DFT results

MACE-MPA-0 (machine-learned potential) run on Mg2Cd2HgTe5 (Imm2), +1.6% biaxial strain in the (100) plane finished: mean atomic volume = 36.7 Å^3/atom
HSE06 run on trigonal Ti₂TaSiC₄ (P3m1) finished: mean atomic volume = 12.5 Å^3/atom
PET-OMat-S (machine-learned potential) run on tetragonal Zn₂Hg₂CdSe₅ (I-4m2) finished: mean atomic volume = 27.6 Å^3/atom
vdW-DF2 run on 2H-SiC (P6₃mc), -3% strain applied along the [0001] axis finished: mean atomic volume = 10.9 Å^3/atom [lab value: unstrained SiC (P63mc): volume = 10.34 Å³/atom (diffraction)]
PBEsol run on cubic InPtMg (F-43m) finished: mean atomic volume = 20.8 Å^3/atom
r2SCAN run on tetragonal Pd₃AgCa₈ (P422) finished: mean atomic volume = 28.4 Å^3/atom
HSE06 run on trigonal AlCo₂Si₂ (P-3m1), +1.5% (10-10) biaxial strain finished: mean atomic volume = 12.1 Å^3/atom
HSE06 run on AgNi2VS4 (P-42m), +2.4% uniaxial strain along [110] finished: mean atomic volume = 22.3 Å^3/atom
PBEsol run on tetragonal RuIrO₄ (P-42₁m), 2/2 superlattice finished: mean atomic volume = 10.4 Å^3/atom
PBEsol run on omega-Fe (P6/mmm) (remark: doubtful) finished: mean atomic volume = 10.3 Å^3/atom [lab value: Fe (Im-3m): volume = 11.77 Å³/atom (300 K, diffraction)]
PBEsol run on trigonal Re₃TaTi₂ (P3m1) finished: mean atomic volume = 15.1 Å^3/atom
r2SCAN run on tetragonal In₃CuSb₂Te₂ (P-4m2) finished: mean atomic volume = 32.8 Å^3/atom